First-principles data

Task: estimate the DFT-PBEsol result for ZnHg2Be3S6 [P3m1, #156] (-3.6% (0001) biaxial strain, out-of-plane dimension fixed) (remark: doubtful: the gap is so narrow that the bands may be crossed or inverted).
Answer: theoretical electronic band gap 0.07 eV

Task: estimate the SOGGA11-X result for GaKPH [P3m1, #156].
Answer: theoretical electronic band gap 4.57 eV

Task: estimate the HISS+SOC result for InSc4N5 [I4/m, #87].
Answer: theoretical electronic band gap 2.54 eV

Q: What does DFT-PBEsol give for CuFr4Br3 [Cmmm, #65]?
A: The theoretical electronic band gap is 2.10 eV.

Task: estimate the optB86b-vdW result for AuMgRbSe2 [P2/c, #13].
Answer: theoretical electronic band gap 2.01 eV

Task: estimate the DFT-HSE06 result for AlNiMo3Nb3 [Pmm2, #25].
Answer: theoretical electronic band gap 0.00 eV

Task: estimate the DFT-r2SCAN result for Ta2SiGe3 [Cm].
Answer: theoretical electronic band gap 0.00 eV
When TaGe1.5Si0.5 (alloy) is measured, the band gap is 0 eV (metallic, no gap).

Q: What does mBEEF give for AgInAu2Sr2 [P1, #1]?
A: The theoretical electronic band gap is 0.00 eV.

Task: estimate the HSE12s result for SnSi3 [R-3m, #166] (-1.5% equibiaxial strain in (0001)).
Answer: theoretical electronic band gap 0.44 eV

Task: estimate the DFT-PBEsol result for NbVNi2 [Imma].
Answer: theoretical electronic band gap 0.00 eV

Q: What does r2SCAN+SOC give for AgCsAsCl6 [C2, #5] (+1% [001] uniaxial strain)?
A: The theoretical electronic band gap is 0.00 eV.

Task: estimate the HISS result for tetragonal zircon VBiO4 [I4_1/amd, #141] (+0.8% equibiaxial strain in (001)).
Answer: theoretical electronic band gap 4.32 eV

Task: estimate the DFT-PBEsol result for GaAl3AsSb3 [R3m].
Answer: theoretical electronic band gap 0.20 eV

Task: estimate the PBE0 result for ZrBaO3 [I4/mcm, #140] ([110], [001] shear strain component = +1.5%).
Answer: theoretical electronic band gap 5.41 eV
As measured, unstrained ZrBaO3 (perovskite, Pm-3m) has a band gap of 5.0 eV (powder, optical spectroscopy).

Task: estimate the B3PW91 result for BeS [P4_2/mnm, #136] (+3% equibiaxial strain in (001)).
Answer: theoretical electronic band gap 4.88 eV
In the lab, unstrained BeS (F-43m) shows a band gap of 5.5 eV.

Q: What does HSE06+D3 give for Au2N2C2SO [Pm, #6] (+2% equibiaxial strain in (001))?
A: The theoretical electronic band gap is 3.02 eV.